- L10 PdPt: PBEsol (remark: without LO-TO splitting) ω_max(Γ) 216 cm^-1
- KLiTa2O6 [R3]: PBEsol (remark: without LO-TO splitting) ω_max(Γ) 771 cm^-1
- Mg2LiIr3In2 [P-4m2]: MACE-MPA-0 (machine-learned potential) (remark: without LO-TO splitting) ω_max(Γ) 353 cm^-1
- Mg6Zn2GaN [P4/mmm]: PBE (remark: without LO-TO splitting) ω_max(Γ) 631 cm^-1
- ZnHgSeTe [R3m], on the lattice of CdHgSeTe: PBE (remark: without LO-TO splitting) ω_max(Γ) 140 cm^-1
- Hg3ZnTe4 [P-4m2], +2.4% biaxial strain in the (001) plane: Stillinger-Weber (force field) (remark: without LO-TO splitting) ω_max(Γ) 252 cm^-1
- rhombohedral bismuth(III) selenide [R-3m]: PET-OMAD-S+D3(BJ) (machine-learned potential) (remark: without LO-TO splitting) ω_max(Γ) 184 cm^-1; vs observed: highest zone-centre phonon 174 cm⁻¹ (rhombohedral, Raman spectroscopy)
- monoclinic indium monoselenide [C2/m]: optB88-vdW (remark: without LO-TO splitting) ω_max(Γ) 204 cm^-1; vs observed: InSe (γ (3R), R3m): highest zone-centre phonon 225 cm⁻¹ (single crystal, A1 nonpolar mode, Raman scattering)
- Pb2HfTiO6 [Fm-3m]: MACE-MPA-0 (machine-learned potential) (remark: without LO-TO splitting) ω_max(Γ) 787 cm^-1
- wurtzite indium(III) nitride: PET-OMAD-S+D3(BJ) (machine-learned potential) (remark: without LO-TO splitting) ω_max(Γ) 571 cm^-1; vs observed: InN (F-43m): highest zone-centre phonon 457 cm⁻¹ (film, Raman scattering)
- PbBeS2 [R3m]: MACE-MPA-0 (machine-learned potential) (remark: without LO-TO splitting) ω_max(Γ) 427 cm^-1
- BaCaTi2O6 [Fm-3m], on the lattice of BaSrTi2O6: PET-OMAD-S+D3(BJ) (machine-learned potential) (remark: without LO-TO splitting) ω_max(Γ) 803 cm^-1
- Ge2SiC3 [Cm]: PET-OMat-S (machine-learned potential) (remark: without LO-TO splitting) ω_max(Γ) 1487 cm^-1
- WMo3S5Se3 [Pm], +2.25% shear strain between [010] and [001]: GFN1-xTB (tight binding) (remark: doubtful: it relaxed to a cell whose proportions differ from the given one's by over 8%; without LO-TO splitting) ω_max(Γ) 404 cm^-1
- SnSi3 [P-4m2]: PET-OMAD-S (machine-learned potential) (remark: without LO-TO splitting) ω_max(Γ) 453 cm^-1
- gallium antimonate [P3121]: MACE-MPA-0 (machine-learned potential) (remark: without LO-TO splitting) ω_max(Γ) 792 cm^-1